Simulation summary

| Formula | Symmetry | Functional | Heat of formation [eV atom⁻¹] | experiment |
|---|---|---|---|---|
| La1 O6 Ta1 Zr1 | P312 | r2SCAN+rVV10 | -3.6 | - |
| Er4 Pt3 | R-3m | r²SCAN | -1.2 | - |
| F1 N1 Zr1 | Pmmn | r2SCAN+D4 | -2.8 | - |
| Tl3GaS3 | P21/c | optB86b-vdW | -0.5 | - |
| Bi1 Ce1 Pd1 | P6_3/mmc | r2SCAN+rVV10 | -0.9 | - |
| Ga1 Li2 Pt1 | F-43m | r2SCAN+rVV10 | -0.7 | - |
| sulvanite (Cu3VS4) | - | r2SCAN+rVV10 | -0.7 | - |
| FeSn2 | I4/mcm | r²SCAN | 0.1 | - |
| Pd6Si2P | P-62m | r²SCAN | -0.6 | - |
| Cu2 Se2 Tl1 | I4/mmm | GGA-PBE | -0.2 | formation enthalpy = -118.6 kJ/mol (298 K, EMF of cells with a Cu+ solid electrolyte) |
| Ba1 O6 Pb1 Ti2 | Amm2 | r2SCAN+rVV10 | -3.0 | - |
| As1 Hg1 In1 Te1 | R3m | GGA-PBE | -0.2 | - |